Simulation summary

## rhombohedral SiSn (R3m, No. 160)
GFN1-xTB (tight binding) results
volume: 27.4 Å^3/atom

## PbSnO3 (R32)
PBE+D3(BJ) results
calculated bandgap: 1.43 eV
measured: PbSnO3 (Fd-3m): band gap = 2.8 eV (powder, UV-vis diffuse reflectance)

## hexagonal Ni5Co3Ru2 (P-6m2, No. 187), on the lattice of Ru2Co3Cu5
PBE results
calculated bandgap: 0.00 eV

## BaSrNb2O6 (P4/mmm), -1.5% biaxial strain in the (001) plane
PBE results
DOS(EF): 0.256 states/eV per atom

## W2SeTe3, sheet, +1.5% uniaxial strain in its plane, at right angles to a shortest lattice vector
PBE results
remark: without LO-TO splitting
highest phonon wavenumber at q = 0 (without LO–TO splitting): 259 cm-1

## Fe2CrSi2O8 (P-1)
PBE+U results
ΔHf: -2.49 eV atom⁻¹

## arsenic(III) telluride, sheet, +0.8% biaxial strain in its plane
PBEsol results
lowest zone-centre optic mode frequency (negative when imaginary): 36.39 cm-1

## tetragonal Fe2Sr3O5Br2 (I4/mmm, No. 139), +1.5% uniaxial strain along [001]
PBE+D3(BJ) results
mean ε_trans: -0.172 %